Simulation summary

* BaN3I [P2_1/m, #11]: DFT-r2SCAN magnetic moment 0.00 Bohr magnetons per atom
* NbTlO3 [P4mm, #99]: r2SCAN+rVV10 magnetic moment 0.00 Bohr magnetons per atom
* V2PbO6 [C2/m, #12]: r2SCAN+rVV10 calculated E_g 2.08 eV; vs measured: V2PbO6 (Pnma): band gap 2.6 eV
* TaScS4 [P2/m, #10]: vdW-DF3-opt2 crystal density 4.76 g cm⁻³, energy relative to competing phases 37 meV/atom, N(E_F) 0.06 per eV per atom
* KC2N3 [P2_1/m, #11]: HSE06+D3 ΔE_f -0.24 eV/atom
* Cd2Rb2TeO6 [C2/m, #12]: DFT-r2SCAN conduction-band density of states effective mass 0.38 mₑ, lightest principal electron mass 0.34 mₑ, electron effective mass in the heaviest direction 0.50 mₑ, splitting between the lowest and next conduction bands at the conduction band minimum 3.49 eV, hole density-of-states effective mass 12.98 mₑ, hole effective mass in the lightest direction 3.77 mₑ
* IrCa4Li3N4 [Pmmm, #47]: DFT-r2SCAN atomic volume 15.7 Å³ per atom
* HgAuNa4 [I422, #97]: DFT-PBEsol crystal density 5.13 g cm⁻³, N(E_F) 0.39 per eV per atom
* ScLaSb [I4/mmm, #139]: DFT-PBEsol ΔE_f -0.91 eV/atom
* InCuSi2As4 [I-42m, #121]: DFT-r2SCAN calculated E_g 0.00 eV
* InHgNi3S2 [R-3m, #166]: DFT-PBEsol smallest principal value of the phonon-limited resistivity tensor at 300 K 17.10 μΩ-cm, resistivity anisotropy ρ_max/ρ_min 1.70, Ziman resistivity ρ_e-ph at T = 77 K 3.11 μΩ-cm, phonon-limited TCR at 300 K 0.37 % per K, Drude transport lifetime τ_tr at T = 300 K 20.4 fs, plasma frequency (PBEsol) 3.48 eV
* La5B2O2N4 [C2/m, #12]: r2SCAN+rVV10 ΔE_f -2.08 eV/atom
* Na2RbBN2 [Immm, #71]: DFT-HSE06 calculated E_g 2.11 eV
* hexagonal InErO3: DFT-r2SCAN ΔE_f -2.90 eV/atom
* TiBeO3 [Cmcm, #63]: HSE06, of the electrons alone, at long wavelengths n_max − n_min 0.342, RI 2.151
* MgPdAl2 [Cmcm], no spin: DFT-r2SCAN atomic volume 17.2 Å³ per atom